When MgZnO2 in Cm is calculated with PET-OMAD-S+D3(BJ) (machine-learned potential), the atomic volume is 11.6 Å^3/atom.
Experiment gives Se (P3121) a volume of 26.10 Å³/atom (diffraction). We ran PBE+D3 on selenium in P3121 and found that its atomic volume is 25.8 Å^3/atom.
We ran PBEsol on ordered Hf0.5Zr0.5C in P4/mmm and found that its atomic volume is 12.5 Å^3/atom.
We ran PBEsol on ordered Ta0.4Nb0.6N in P-6m2 and found that its atomic volume is 10.7 Å^3/atom.
When Cu3Al in Pmmn ((001)-plane biaxial strain: -2%) is calculated with EAM (force field) (remark: doubtful: it relaxed to a cell whose proportions differ from the given one's by over 8%), the atomic volume is 11.6 Å^3/atom.
When TaWS8 in P422 is calculated with PET-OMat-S (machine-learned potential), the atomic volume is 18.3 Å^3/atom.
When Ag2CoSn in Pmm2 is calculated with PW91, the atomic volume is 17.7 Å^3/atom.
We ran PET-MAD-S 1.6 (machine-learned potential) on ordered In0.5Ga0.5As in Cm and found that its atomic volume is 25.6 Å^3/atom.
We ran AM05 on Pb7S4Se3 in R-3m (R-3m-type order, 14% pairs of dissimilar atoms) and found that its atomic volume is 27.0 Å^3/atom.
We ran MACE-MPA-0 (machine-learned potential) on ordered In0.5Al0.5P0.5As0.5 in R3m and found that its atomic volume is 24.9 Å^3/atom.
Measurements on unstrained WO3 (P21/c) find a volume of 13.24 Å³/atom (diffraction). When WO3 in Pm-3m (-3% biaxial strain in the (110) plane) is calculated with PBE, the atomic volume is 13.6 Å^3/atom.
Experiment gives unstrained BiOCl (P4/nmm) a volume of 18.52 Å³/atom (diffraction). We ran MACE-MPA-0+D3(BJ) (machine-learned potential) on tetragonal BiOCl in P4/nmm (-1% uniaxial strain along [001]) and found that its atomic volume is 18.5 Å^3/atom.
When LiYTe2 in R3m is calculated with optB88-vdW, the atomic volume is 36.7 Å^3/atom.
We ran PBE on titanium orthosilicate in Cmmm and found that its atomic volume is 9.4 Å^3/atom.
When WNbS3Se in P3m1 is calculated with PBE+D3(BJ), the atomic volume is 18.6 Å^3/atom.
We ran r2SCAN on TaMoW2 in Pmmm and found that its atomic volume is 16.3 Å^3/atom.
We ran SevenNet-l3i5 (machine-learned potential) on Ge3Si11 in Imm2 (at 3 GPa) and found that its atomic volume is 20.4 Å^3/atom.
We ran rev-vdW-DF2 on SnBiSbSe4 in R3m and found that its atomic volume is 28.0 Å^3/atom.
When ordered In0.2Ga0.6Al0.2P in R3m is calculated with r2SCAN, the atomic volume is 21.4 Å^3/atom.
Experiment gives CuGaO2 (R-3m) a volume of 11.32 Å³/atom (diffraction). When copper gallium oxide in P3m1 is calculated with LDA, the atomic volume is 11.4 Å^3/atom.
We ran PBE on GeSi2 in I-4m2 and found that its atomic volume is 21.4 Å^3/atom.
When Nb2Ru4CuAl3 in Amm2 ((010)-plane biaxial strain: +1.6%) is calculated with r2SCAN, the atomic volume is 14.6 Å^3/atom.
When Mg3ZnO4 in R-3m (-2.25% biaxial strain in the (10-10) plane) is calculated with PBEsol, the atomic volume is 9.1 Å^3/atom.
As measured, Pb2Au (I4/mcm) has a volume of 25.13 Å³/atom (diffraction). When Pb2Au in I4/mcm is calculated with MACE-MPA-0 (machine-learned potential), the atomic volume is 26.9 Å^3/atom.